Computed values

| formula | symmetry | case | method | result | experimental value |
|---|---|---|---|---|---|
| Sr2ZnO3 | Pnma | Sr vacancy, site 4c at 0.22 0.25 0.95 | HSE06 | (+/2+) level relative to the valence band maximum 0.18 eV; (+/2+) level's depth below the conduction band minimum 4.12 eV | - |
| NiAs-type MgTe | P63/mmc | Sm on Mg's site, in the growth that favours it most | r2SCAN+rVV10 with HSE06 band edges | energy of formation for net charge +1 with the electron chemical potential at the VBM -1.01 eV; energy of formation for net charge 0 with the electron chemical potential at the VBM 0.48 eV | - |
| HfO2 | Pca21 | C on Hf's site | DD-RSH-CAM | (0/+) level relative to the valence band maximum 1.73 eV; donor ionization energy (0/+) 5.46 eV; (2-/0) level relative to the valence band maximum 5.02 eV; (2-/0) level's depth below the conduction band minimum 2.16 eV; (3-/2-) level relative to the valence band maximum 5.70 eV; (3-/2-) level's depth below the conduction band minimum 1.49 eV | - |
| MgCd₄Se₅ | I4̄ | N_{Se}, 8g site at (0.1, 0.8, 0.76) | HSE06 | (+/2+) level relative to the valence band maximum 0.04 eV; (+/2+) level's depth below the conduction band minimum 1.90 eV; (-/+) level relative to the valence band maximum 0.39 eV; (-/+) level's depth below the conduction band minimum 1.55 eV | - |
| Bi1.25As0.75S3 | Pnma | random alloy | r2SCAN+rVV10 | mean atomic volume 24.5 Å³/atom | - |
| 6R-TaSe₂ | - | (0001)-oriented surface, terminated by Se over Ta | r2SCAN+rVV10 | work function Φ 4.83 eV | TaSe2 (P63/mmc): work function 5.5 eV (film, 4 layers, in-situ ultraviolet photoemission) |
| Ti₃IrPtIn₃ | P6̄ | (112̄0)-oriented surface, terminated by IrPt over Ti and, on the other side, terminated by 2 In over In | r2SCAN | averaged surface energy E_surf 1.60 J/m²; isotropic part of the mean tensile surface stress 2.4 N/m | - |
| C₆H₂Cl₄InN₂S₄ | Cmcm | (110)-oriented surface, terminated by Cl (out of N₂H₂Cl) over 2 Cl (out of S₂Cl₂), In, 2 S (out of S₂Cl₂), N₂H₂ (out of N₂H₂Cl) and C₄Cl | r2SCAN+rVV10 | direction-averaged surface stress (tensile positive) 0.0 N/m | - |